{"compound": "ordered Al0.75In0.25P", "space_group": "#215", "method": "LDA", "calculated electronic band gap [eV]": 1.61}
{"compound": "VS2", "system": "2D sheet", "method": "RPBE", "remark": "doubtful: so small a gap may close between the k-points", "calculated electronic band gap [eV]": 0.03}
{"compound": "ordered Ge0.5Si0.5O2", "space_group": "#4", "system": "12 GPa", "method": "HSE06@PBE", "calculated electronic band gap [eV]": 5.99}
{"compound": "CsSnI2Br perovskite", "space_group": "P4/mmm", "method": "PBE+D3", "calculated electronic band gap [eV]": 0.15, "experimental value": "CsSnI2Br (phase not stated): optical gap 1.37 eV (Tauc plot)"}
{"compound": "Pb3Nb2O8", "space_group": "#5", "system": "with the lattice vectors of Pb3V2O8", "method": "HSE06", "calculated electronic band gap [eV]": 4.18, "experimental value": "unstrained Pb3Nb2O8 (phase not stated): band gap 2.72 eV"}
{"compound": "TiSi2O6", "space_group": "#21", "method": "HSEsol", "calculated electronic band gap [eV]": 6.00}
{"compound": "ordered AlP0.5As0.5", "space_group": "#160", "method": "r2SCAN+D3(BJ)", "calculated electronic band gap [eV]": 1.72}
{"compound": "GaAl2BN4", "space_group": "#82", "method": "MS2", "calculated electronic band gap [eV]": 3.39}
{"compound": "Ga2AlPAs2", "space_group": "#6", "system": "-1% (001) biaxial strain", "method": "r2SCAN", "calculated electronic band gap [eV]": 1.50}
{"compound": "zinc blende Si0.5Ge0.5", "space_group": "#216", "method": "SCAN", "calculated electronic band gap [eV]": 0.84, "experimental value": "Si0.5Ge0.5 (alloy, amorphous): optical gap 1.45 eV (film, hydrogenated a-Si,Ge:H, about 50 at.% Ge, glow discharge, Tauc plot)"}
{"compound": "Zn2SSe", "space_group": "R3m", "method": "PBE+D3", "calculated electronic band gap [eV]": 1.35}
{"compound": "M'-YTaO4", "space_group": "P2/c", "method": "LDA", "calculated electronic band gap [eV]": 3.89, "experimental value": "optical gap 5.1 eV (at an unstated temperature, from absorption and luminescence, on a powder)"}
{"compound": "MnP-type NiSi", "system": "-1.6% (001) biaxial strain", "method": "LDA", "calculated electronic band gap [eV]": 0.00, "experimental value": "unstrained NiSi (Pnma): band gap 0 eV (a metal, no gap)"}
{"compound": "GeSi5N8", "space_group": "Pm", "system": "+1% uniaxial strain along [010]", "method": "r2SCAN", "calculated electronic band gap [eV]": 4.52}
{"compound": "BAlAsSb", "space_group": "#156", "system": "4 GPa", "method": "PBEsol", "calculated electronic band gap [eV]": 0.00}
{"compound": "SnPbHf2O6", "space_group": "#38", "system": "-1% (010) biaxial strain", "method": "r2SCAN", "calculated electronic band gap [eV]": 2.69}
{"compound": "PbAl2ZrO6", "space_group": "#123", "system": "8 GPa", "method": "PBEsol", "calculated electronic band gap [eV]": 1.77}
{"compound": "B2 NiGa", "space_group": "Pm-3m", "system": "-1% biaxial strain in the (110) plane", "method": "revTPSS", "calculated electronic band gap [eV]": 0.00}
{"compound": "ordered Si2.5Ge0.5C2", "space_group": "#8", "system": "+6.75% [100]/[010] shear strain", "method": "PBE", "calculated electronic band gap [eV]": 0.00}
{"compound": "CaLa3As3S", "space_group": "#187", "method": "RPBE", "calculated electronic band gap [eV]": 0.58}
{"compound": "TaNbW2As8", "space_group": "Cm", "system": "-3% biaxial strain in the (100) plane, other dimensions held", "method": "r2SCAN", "calculated electronic band gap [eV]": 0.00}
{"compound": "cubic SrZrO3", "method": "PBE", "calculated electronic band gap [eV]": 3.33}
{"compound": "ZnO", "space_group": "P63mc", "method": "HSE06", "calculated electronic band gap [eV]": 2.35, "experimental value": "ZnO (phase not stated): band gap 3.37 eV (intrinsic ZnO)"}
{"compound": "LaY2", "space_group": "P-6m2", "system": "-1.2% uniaxial strain along [11-20]", "method": "PBEsol", "calculated electronic band gap [eV]": 0.00}